{"compound": "TiNi2Au", "space_group": "P4/mmm, no. 123", "method": "mBEEF", "volume [Å³/atom]": 13}
{"compound": "Sc2BiSb", "space_group": "P6_3/mmc, no. 194", "method": "r2SCAN meta-GGA", "volume [Å³/atom]": 27}
{"compound": "Nb3FeCu", "space_group": "Fmmm, no. 69", "system": "under biaxial strain of -2.25% in the (001) plane", "method": "PET-MAD-S 1.6 (machine-learned potential)", "volume [Å³/atom]": 16}
{"compound": "PbSnCdSe3", "space_group": "Imm2, no. 44", "method": "DFT (PBEsol)", "volume [Å³/atom]": 26}
{"compound": "HgSb2SeSCl2", "space_group": "Cm", "system": "+2% biaxial strain in the (100) plane", "method": "r2SCAN meta-GGA", "volume [Å³/atom]": 30}
{"compound": "AmCl3", "space_group": "P63/m", "method": "r2SCAN meta-GGA", "volume [Å³/atom]": 25, "measured": "volume = 24.86 Å³/atom (diffraction)"}
{"compound": "Ti2CoRuGe2", "space_group": "Pmc2_1, no. 26", "method": "PET-OMat-S (machine-learned potential)", "volume [Å³/atom]": 15}
{"compound": "Ca3ZnO", "space_group": "Pm-3m", "system": "-2% biaxial strain in the (110) plane", "method": "DFT (PBEsol)", "volume [Å³/atom]": 21}
{"compound": "Mn3Cr5Fe3Si5", "space_group": "R3m, no. 160", "system": "under biaxial strain of -1.5% in the (0001) plane", "method": "DFT (PBEsol)", "remark": "doubtful", "volume [Å³/atom]": 11}
{"compound": "K2CdH4", "space_group": "I4/mmm", "method": "LAK", "volume [Å³/atom]": 17}
{"compound": "CsUAuTe3", "space_group": "Cmcm", "system": "+2.4% biaxial strain in the (010) plane", "method": "SevenNet-0 (machine-learned potential)", "volume [Å³/atom]": 39}
{"compound": "Hf6CoSe2", "space_group": "P-62m", "system": "+0.8% uniaxial strain along [1-100]", "method": "HSE06 hybrid DFT", "volume [Å³/atom]": 19}